r2SCAN predicts that trigonal Ra₃Ga₂Ge₄O₁₄ in P321 has a Bader volume averaged over Ra sites of 27.0 Å3, a Bader volume averaged over Ga sites of 8.9 Å3, a Bader volume averaged over Ge sites of 7.3 Å3 and a Bader volume averaged over O sites of 14.7 Å3.

r²SCAN+rVV10 gives monoclinic Cs₂RbPaSe₄ in P2/m a formation energy from the elements of -1.56 eV atom⁻¹.

r2SCAN gives CuZn2InSe4 in I-42m a magnitude of e²qQ/h at the Zn site of 1.36 MHz, a highest Zn NQR frequency of 0.408 MHz, a principal EFG component Vzz at the In site of -0.95 ×10²¹ V/m², a quadrupole asymmetry parameter for indium of 0.00, a magnitude of e²qQ/h at the In site of 17.7 MHz and a highest In NQR frequency of 2.95 MHz.

r2SCAN gives RhF3 in Pnma a mean atomic volume of 12.1 A^3/atom. As measured, RhF3 (R-3c) has a volume of 11.64 Å³/atom (diffraction).

r²SCAN+U gives monoclinic ZnCoP₂O₇ in P2₁/c a hole eff. mass (9° from a) of 25 m0 and a mh* (∥ b) of 39 m0.

r2SCAN predicts that monoclinic LuTa₃O₉ in P2₁/m has a number of 2p electrons per oxygen atom in filled states of 4.9 and a centre of gravity of the occupied O 2p states with respect to the top of the valence band of -2.24 eV.

r2SCAN predicts that orthorhombic Sc₆MgAg₅ in Immm has a Drude plasma frequency of 3.71 eV, a √⟨v_F²⟩ of 3.89 ×10⁵ m/s, an interconnect figure of merit ρλ of 14.6 ×10⁻¹⁶ Ω m², an ωp,min of 3.60 eV, a ħω_p (max) of 3.78 eV and a best-axis ρλ of 13.9 ×10⁻¹⁶ Ω m².

r²SCAN + spin-orbit coupling predicts that C18H10ClN3O3 in P-1 has a valence-band spin-splitting energy of 0.00 meV, a VB spin-splitting coefficient α of 0.00 eV Å, a magnitude of the conduction-band spin splitting of 0.00 meV and a spin-splitting coefficient α for conduction electrons of 0.00 eV Å.

r2SCAN predicts that Sr2GaO3Cl in P4/nmm has an incompressibility of 71 GPa.

r2SCAN predicts that monoclinic YNi₄ in C2/m has a μ0M of 0.19 T and a spin polarization at the Fermi level of -53 %.

r2SCAN gives orthorhombic GaIrS in Pmn2₁ a mean atomic volume of 16.3 A^3/atom.

r2SCAN gives monoclinic Y₆Cu₂N in P2₁/c an Y 4d partial density of states at the Fermi level per eV per Y atom of 1.00, a Cu 3d partial density of states at the Fermi level per eV per Cu atom of 0.091 and a N 2p partial density of states at the Fermi level per eV per N atom of 0.076.

r2SCAN gives Sr3In2Al in Pnma a mean Bader charge on strontium atoms of 1.31 e, a mean Bader charge on indium atoms of -1.73 e and a mean Bader charge on aluminum atoms of -0.46 e.

r2SCAN predicts that orthorhombic V₃WIr₄ in Cmmm has a number of 3d electrons per vanadium atom in filled states of 3.8, a mean energy of the filled vanadium 3d states measured from the Fermi level of -2.21 eV, a number of 5d electrons per tungsten atom in filled states of 4.9, a mean energy of the filled tungsten 5d states measured from the Fermi level of -3.19 eV, a number of 5d electrons per iridium atom in filled states of 7.9 and a mean energy of the filled iridium 5d states measured from the Fermi level of -3.62 eV.

r2SCAN gives hexagonal BaNbS₃ in P6₃/mmc a principal EFG component Vzz at the Ba site of 1.41 ×10²¹ V/m², a quadrupole asymmetry parameter for barium of 0.00, a magnitude of e²qQ/h at the Ba site of 8.03 MHz, a highest Ba NQR frequency of 4.02 MHz, a principal EFG component Vzz at the Nb site of -13.0 ×10²¹ V/m² and a quadrupole asymmetry parameter for niobium of 0.00.

r2SCAN predicts that hexagonal Nb₄GaB₂P in P6̄m2 has a CIELAB lightness of 75, a color coordinate a* of 1, a CIELAB b* (+ yellow, − blue) of 0.00 and a C*ab of 1.